Simulation summary

Li2Y2MgHfZr3N8 (Cm) by DFT-r2SCAN => E_form -1.68 eV per atom
Cd4SiAs4 (P21), no spin by r2SCAN+rVV10 => mass density 5.90 g/cm3, cohesive energy per atom 2.61 eV per atom
half-Heusler TiPtGe(331) surface by DFT-r2SCAN (remark: may be polar) => surface energy per unit area 2.09 J m⁻²
CaYB3O7 (Cmm2) by DFT-r2SCAN => total magnetic moment per atom 0.00 Bohr magnetons per atom
dolomite-type barium titanium borate by an optimally tuned hybrid (PBE-based, with a spin-orbit correction) => theoretical energy difference ΔEg between the smallest direct and fundamental band gaps using the optimally tuned (OT) hybrid 0.00 eV
Pd5P8S2(100) surface (P21/c) by r2SCAN+rVV10 => ionization potential 5.63 eV
YScB2N4 (R-3m), temperature: 300 by Boltzmann equation in r2SCAN => Tr(κL)/3 (r2SCAN, T = 300 K) 22.0 W m⁻¹ K⁻¹, r2SCAN BTE phonon thermal conductivity κph in the direction of poorest heat conduction at 300 K 20.26 W m⁻¹ K⁻¹, lattice thermal conductivity anisotropy ratio κ_max/κ_min at 300 K (BTE, r2SCAN) 1.26, mean fractional phonon linewidth at T = 300 K from r²SCAN Boltzmann transport calculations 1.29 %, fractional contribution of intermode tunnelling to κph at T = 300 K from the phonon Boltzmann equation in r2SCAN 1.72 %
SrIrO3(011) surface (Cmcm) by DFT-r2SCAN => E_vac − EF 4.51 eV; vs measured: SrIrO3 (orthorhombic perovskite, Pnma): work function = 5.3 eV (film, XPS secondary electron cut-off)